First-principles data

We ran SevenNet-0 (machine-learned potential) on HfGeN2O [I4mm] and found that its formation energy is -1.29 eV/atom.
When O5 Sr2 W1 [C2/c, monoclinic] (+2.4% biaxial (001) strain at constant perpendicular cell length) is calculated with HSE06, the mean distance to the closest neighbouring atom is 2.069 angstrom, the minimum first-shell distance around W is 1.916 angstrom and the longest W bond length in the first coordination shell is 1.932 angstrom.
When Co1 Ga1 Ni2 [P4/mmm, tetragonal] is calculated with HSE06 (remark: doubtful), the formation energy is -0.31 eV/atom.
We ran PBEsol on Ti1 Zn1 [P4/mmm, tetragonal] and found that its DOS within ~0.4 eV of EF is 1.007 states/eV per atom, its maximum atom-resolved spin moment is 0.000 μ_B and its spin polarisation in the vicinity of the Fermi level is -3.51 %.
When calcium oxide [P63/mmc, hexagonal] is calculated with HSE06, the calculated energy band gap is 4.48 eV. Experiment gives CaO (Fm-3m) a band gap of 7.0 eV.
We ran rigid-ion Morse (force field) on Al4 Ge1 O10 Si1 [Amm2, orthorhombic] (remark: doubtful: it relaxed to a cell whose proportions differ from the given one's by over 8%; without LO-TO splitting) and found that its highest-frequency Γ mode without LO–TO splitting is 971 cm-1.
We ran HSE06+D3(BJ) on C1 La5 [R-3m, rhombohedral] and found that its DOS within ~0.2 eV of EF is 0.779 states/eV per atom.
When CuPt-ordered GaAlAs2 (under 0.5 GPa) is calculated with r2SCAN, the average volume per atom is 22.7 A^3/atom.
When MgPt3In2 [P-3m1] is calculated with rMS-RPBEl (remark: doubtful: it includes the strain energy of another functional's geometry), the formation energy is -0.56 eV/atom.
When Au1 Ga1 Mg2 Sr1 [I4mm, tetragonal] is calculated with MS2, the DOS within ~0.2 eV of EF is 0.618 states/eV per atom.
When Cs2 Li1 Na1 S2 [P-4m2, tetragonal] is calculated with vdW-DF-cx, the calculated direct band gap is 2.728 eV.
We ran PET-OMAD-S+D3(BJ) (machine-learned potential) on Ag2InGaSe2Te2 [C2] (+3% biaxial strain in the (001) plane) and found that its elastic strain energy is 11.43 meV per atom and its mean in-plane normal stress in the tension-positive convention is 2.240 GPa.
When Be3 Se4 Zn1 [P-43m, cubic] (+1.5% biaxial (110) strain at constant perpendicular cell length) is calculated with r2SCAN, the elastic strain energy is 4.600 meV per atom and the mean in-plane normal stress in the tension-positive convention is 2.661 GPa.
When sodium tellurate [I-42m, tetragonal] is calculated with HSE06, the calculated energy band gap is 4.69 eV.
We ran r2SCAN on Br3 Cd1 Cl3 Rb1 Sb1 [P1, triclinic] (-1.6% strain applied along the [100] axis) and found that its elastic strain energy is 0.349 meV per atom and its σ_uniaxial (tensile > 0) is -0.206 GPa.
When HfSeH2 [R3m] (-1.5% biaxial strain in the (0001) plane) is calculated with vdW-DF3-opt1, the minimum optical phonon frequency ω_min at the Γ point (imaginary modes negative) is 173.4 cm-1.
We ran PET-OMAD-S (machine-learned potential) on Bi4 Cd1 In4 S1 [R3m, rhombohedral] and found that its minimum optical phonon frequency ω_min at the Γ point (imaginary modes negative) is 17.12 cm-1.
We ran r2SCAN on Mg1 Rh1 Zn1 [Imma, orthorhombic] (in the MgAgZn lattice) and found that its DOS within ~0.2 eV of EF is 0.769 states/eV per atom, its ħω_p (directional average) is 4.741 eV and its product of resistivity and electron mean free path, averaged over directions is 11.59 10⁻¹⁶ Ω m².
We ran r²SCAN+D3(BJ) on AuPS2 [Cm] (+2.4% uniaxial strain along [001]) and found that its average volume per atom is 21.9 A^3/atom.
We ran r2SCAN on Al4 S2 Se3 [C2/m, monoclinic] (in the In4Se3S2 lattice) and found that its minimum optical phonon frequency ω_min at the Γ point (imaginary modes negative) is -74.41 cm-1.
We ran HISS on Ge1 Ir1 [Pnma, orthorhombic] and found that its calculated energy band gap is 0.00 eV. Measurements on Ge1 Ir1 (Pnma) find a band gap of 0 eV (a metal, no gap).
We ran optB86b-vdW on S3 Te1 Zn4 [Amm2, orthorhombic] and found that its average volume per atom is 21.9 A^3/atom.
We ran PET-OMat-S (machine-learned potential) on Cu1 Ta5 [C2/m, monoclinic] and found that its G_Hill is 53.07 GPa, its Hill Young's modulus EH is 145.3 GPa, its VRH Poisson's ratio is 0.369, its longitudinal wave velocity of the polycrystalline aggregate is 4.072 km s⁻¹, its polycrystalline shear wave velocity is 1.855 km s⁻¹ and its θD from the mean sound velocity is 240.4 K.
We ran HSE06+D3(BJ) on Ge2 S3 Se1 [P1, triclinic] and found that its average volume per atom is 25.4 A^3/atom.